{"formula": "C4H5BrN2O", "sg": "P-1", "case": "at 3 GPa", "xc": "PET-MAD-S 1.6+D3(BJ) (machine-learned potential)", "remark": "without LO-TO splitting", "highest zone-center phonon frequency [cm-1]": 3620}
{"formula": "Cu6Ge", "sg": "R-3m", "xc": "PET-MAD-S 1.6 (machine-learned potential)", "remark": "without LO-TO splitting", "highest zone-center phonon frequency [cm-1]": 220}
{"formula": "Cu3AsSSe3", "sg": "Cm", "xc": "PET-OMat-S (machine-learned potential)", "remark": "without LO-TO splitting", "highest zone-center phonon frequency [cm-1]": 283}
{"formula": "Eu3 Mg1 Pt4", "sg": "P4/mmm", "xc": "DFT-PBEsol", "remark": "without LO-TO splitting", "highest zone-center phonon frequency [cm-1]": 272}
{"formula": "Co3 Fe5 Ni1 Pt1", "sg": "P4mm", "xc": "MACE-MPA-0 (machine-learned potential)", "remark": "doubtful: it relaxed to a cell whose proportions differ from the given one's by over 8%; without LO-TO splitting", "highest zone-center phonon frequency [cm-1]": 251}
{"formula": "C18 Cl12", "sg": "C2/c", "xc": "rVV10", "remark": "without LO-TO splitting", "highest zone-center phonon frequency [cm-1]": 1493}
{"formula": "CaSrZn2Sn2", "sg": "P-3m1", "xc": "PET-OMat-S (machine-learned potential)", "remark": "without LO-TO splitting", "highest zone-center phonon frequency [cm-1]": 184}
{"formula": "C4H12Br4CuN2", "sg": "C2/c", "case": "at 3 GPa", "xc": "r2SCAN+D3(BJ)", "remark": "without LO-TO splitting", "highest zone-center phonon frequency [cm-1]": 3268}
{"formula": "Co3 Cu1 W2", "sg": "R-3m", "xc": "PET-OMat-S (machine-learned potential)", "remark": "without LO-TO splitting", "highest zone-center phonon frequency [cm-1]": 418}
{"formula": "Cd6 Zn1", "sg": "R-3", "xc": "SevenNet-l3i5 (machine-learned potential)", "remark": "without LO-TO splitting", "highest zone-center phonon frequency [cm-1]": 129}
{"formula": "beta-Si3N4", "case": "-2.4% uniaxial strain along [0001], other dimensions held", "experimental value": "unstrained Si3N4 (P63/m): highest zone-centre phonon 1047 cm⁻¹ (Raman)", "xc": "DFT-PBEsol", "remark": "without LO-TO splitting", "highest zone-center phonon frequency [cm-1]": 1075}
{"formula": "Cd6 Ni2 Pt1", "sg": "P-3m1", "xc": "MACE-MPA-0 (machine-learned potential)", "remark": "without LO-TO splitting", "highest zone-center phonon frequency [cm-1]": 156}
{"formula": "Lu5TiZn6", "sg": "Immm", "xc": "DFT-PBEsol", "remark": "without LO-TO splitting", "highest zone-center phonon frequency [cm-1]": 199}
{"formula": "Hf2 Ni3 Si4", "sg": "P-3m1", "xc": "MACE-MPA-0 (machine-learned potential)", "remark": "without LO-TO splitting", "highest zone-center phonon frequency [cm-1]": 329}
{"formula": "Cd2 S2 Sn1 Te1", "sg": "I4/mmm", "xc": "PET-MAD-S 1.6 (machine-learned potential)", "remark": "without LO-TO splitting", "highest zone-center phonon frequency [cm-1]": 282}
{"formula": "Al1 C2 Fe6 Sn1", "sg": "Fm-3m", "xc": "MACE-MPA-0 (machine-learned potential)", "remark": "without LO-TO splitting", "highest zone-center phonon frequency [cm-1]": 584}